DFT results

crystal & space group & case & expt. & functional & remark & result \\
\hline
CdZn$_2$S$_3$ & R3, No. 146 & biaxial ε$_∥$ = -2%, (0001) plane & - & HSE06@PBE & - & calculated band gap 2.59 eV \\
NbSnSe$_4$ & - & sheet & - & DFT (PBE) & - & DOS within ~0.2 eV of E$_F$ 0.450 states/eV per atom \\
SrCaZrTiO$_6$ & I$\bar{4}$, No. 82 & +1% uniaxial strain parallel to [100] & - & PET-MAD-S 1.6+D3(BJ) (machine-learned potential) & - & strain energy per atom 0.840 meV per atom; uniaxial stress σ (positive in tension) 2.159 GPa \\
Al3N2As & P3m1 & - & - & SevenNet-l3i5 (machine-learned potential) & doubtful: it relaxed to a cell whose proportions differ from the given one's by over 8% & formation energy from the elements -0.79 eV atom⁻¹ \\
Pb$_2$SSe & - & sheet, biaxially strained in plane by +0.5% & - & DFT-LDA & - & electron affinity 3.35 eV \\
WTi$_3$Si$_2$Ge$_2$ & Pm, No. 6 & biaxial ε$_∥$ = -3.6%, (001) plane & - & rSCAN & doubtful: the average over energy may be far from the value at the Fermi level itself, and can even change the other way & DOS within ~0.2 eV of E$_F$ 0.422 states/eV per atom \\
MnCoB8 & P2/m & +3% biaxial strain in the (001) plane, other dimensions held & - & DFT (PBE) & - & mean nearest-neighbour distance 1.791 Å; minimum first-shell coordination distance d$_{min}$ of Mn 2.038 Å; maximum first-shell bond length around manganese 2.330 Å \\
V$_2$Ir$_2$O$_7$ & Fd$\bar{3}$m, No. 227 & - & - & PBE+U & - & formation energy from the elements -1.71 eV atom⁻¹ \\
Cs$_4$TlF$_5$ & C2/m, No. 12 & - & - & rev-vdW-DF2 & doubtful: it includes the strain energy of another functional's geometry & formation energy from the elements -2.58 eV atom⁻¹ \\
rock-salt ScN & Fm-3m & - & ScN (Fm-3m): highest zone-centre phonon = 340.7 cm⁻¹ (film, spectroscopic ellipsometry) & PW91 & without LO-TO splitting & highest optical phonon frequency at Γ 285 cm⁻¹ \\
MoSe2 & - & sheet, +0.5% biaxial strain in its plane & - & DFT (PBE) & - & minimum optical phonon frequency ω$_{min}$ at the Γ point (imaginary modes negative) 161.6 cm⁻¹ \\
CuIn & Pm-3m & - & - & PBE+D3 & - & volume 17.3 Å³ per atom \\